Calculated properties

Task: estimate the HSE06 result for Pb2ZnWO6 (space group R-3).
Answer: formation enthalpy -1.57 eV per atom

Q: What does r2SCAN+rVV10 give for Cu2MgBr4 (space group P-42m)?
A: The modulus of rigidity (G) is 10 GPa and the Young's modulus E is 27 GPa.

Task: estimate the r2SCAN result for HfNi2Pt (space group P4/mmm).
Answer: magnetization M 0.00 μ_B/atom

Task: estimate the PBE result for TiBr3 (space group P-1).
Answer: density 3.64 g cm⁻³, ΔE vs. competing phases 30 meV per atom, atomization energy per atom 3.59 eV per atom and DOS at EF 0.51 per eV per atom
In the lab, TiBr3 (phase not stated) shows a cohesive energy of 3.41 eV per atom (heats of formation). In the lab, TiBr3 (rhombohedral, R-3) shows a density of 4.24 g/cm³ (X-ray diffraction).

Q: What does PBEsol give for β-NaAlO2?
A: The volume per atom is 12.4 Å^3/atom.

Q: What does r2SCAN give for MnPt15Al4 (space group Cmmm) (remark: the magnetic order is undecided)?
A: The max. atomic moment is 4.13 μ_B, the magnetization is 0.00 T, the magnitude of the spin polarisation P at the Fermi energy is 0.0 % and the ferromagnetic stabilization energy relative to the lowest competing magnetic order is -2 meV per magnetic atom.

Task: estimate the r2SCAN result for NbRuAs (space group F-43m).
Answer: density 8.54 g cm⁻³, ΔE vs. competing phases -74 meV per atom and atomization energy per atom 5.80 eV per atom

Task: estimate the r2SCAN result for KCr2RuO6 (space group C222_1).
Answer: formation enthalpy -1.93 eV per atom

Task: estimate the r2SCAN result for BeClF (space group Cmc2_1).
Answer: volume per atom 17.2 Å^3/atom

Task: estimate the PBE result for Os2TaGa (space group Fm-3m).
Answer: modulus of rigidity (G) 125 GPa and Young's modulus E 324 GPa

Task: estimate the PBE result for CaHBr (space group P4/nmm).
Answer: formation enthalpy -1.34 eV per atom

Task: estimate the r2SCAN result for Ti3Te (space group I-4).
Answer: volume per atom 18.4 Å^3/atom

Q: What does PBE give for BaCr(BO3)(CO3) (space group R3c)?
A: The magnetization M is 0.00 μ_B/atom.

Q: What does PBE give for Mg2RuH6 (space group Fm-3m)?
A: The magnetization M is 0.00 μ_B/atom.

Q: What does PBE give for YRu2Ge2 (space group I4/mmm)?
A: The magnetization M is 0.00 μ_B/atom.

Task: estimate the r2SCAN result for DyRh4In3 (space group P4/mmm).
Answer: formation enthalpy -0.70 eV per atom

Q: What does HSE06 give for Ba3GaSn5H (space group P3m1)?
A: The calculated band gap Eg is 0.00 eV.

Task: estimate the r2SCAN+rVV10 result for MoSCl (space group F-43m).
Answer: density 4.76 g cm⁻³, ΔE vs. competing phases -40 meV per atom and atomization energy per atom 4.60 eV per atom

Q: What does r2SCAN give for LaMnGa3 (space group I-4m2)?
A: The magnetization M is 0.79 μ_B/atom.

Task: estimate the r2SCAN+rVV10 result for LuZr5CdIn (space group P4/mmm) (remark: the magnetic order is undecided).
Answer: max. atomic moment 0.10 μ_B, magnetization 0.03 T, magnitude of the spin polarisation P at the Fermi energy 7 % and ferromagnetic stabilization energy relative to the lowest competing magnetic order 1 meV per magnetic atom

Task: estimate the r2SCAN+rVV10 result for Ac2ThO4I2 (space group I4/mmm).
Answer: incompressibility 44 GPa

Q: What does PBE give for MnPbAs (space group P4/nmm)?
A: The magnetization M is 0.00 μ_B/atom.

Q: What does r2SCAN give for LiBeH2 (space group P4/mmm)?
A: The density is 1.06 g cm⁻³, the ΔE vs. competing phases is 329 meV per atom, the atomization energy per atom is 2.50 eV per atom and the DOS at EF is 0.15 per eV per atom.

Task: estimate the r2SCAN result for LiCaN (space group P6_3/mmc).
Answer: formation enthalpy -0.70 eV per atom
Measurements on LiCaN (Pnma) find a formation enthalpy of -217 kJ/mol (powder, high-temperature oxide melt drop solution calorimetry).

Task: estimate the r2SCAN result for Mn3Os (space group Immm).
Answer: max. atomic moment 3.59 μ_B, magnetization 0.00 T, magnitude of the spin polarisation P at the Fermi energy 0.0 % and ferromagnetic stabilization energy relative to the lowest competing magnetic order -322 meV per magnetic atom

Task: estimate the r2SCAN+rVV10 result for BaRhB (space group P4/nmm).
Answer: formation enthalpy -0.46 eV per atom

Q: What does DD-r2SCANH with spin-orbit coupling give for NaScSe2 (space group Fd-3m)?
A: The bandgap difference (lowest direct − fundamental, DD-r2SCANH) is 0.00 eV.

Q: What does PBE give for Li2TiO3 (space group Cmc21)?
A: The density is 2.66 g cm⁻³, the ΔE vs. competing phases is 24 meV per atom and the atomization energy per atom is 5.59 eV per atom.
As measured, Li2TiO3 (C2/c) has a density of 3.43 g/cm³.

Task: estimate the r2SCAN+rVV10 result for Hg2PCl2 (space group C2/m).
Answer: volume per atom 23.6 Å^3/atom

Q: What does DD-r2SCANH with spin-orbit coupling give for Li3PSe4 (space group I-42m)?
A: The bandgap difference (lowest direct − fundamental, DD-r2SCANH) is 0.00 eV.

Q: What does r2SCAN give for CaPt2Cd (space group I4/mmm)?
A: The incompressibility is 114 GPa.

Q: What does r2SCAN give for La2SeS2 (space group P-3m1)?
A: The magnetization M is 0.00 μ_B/atom.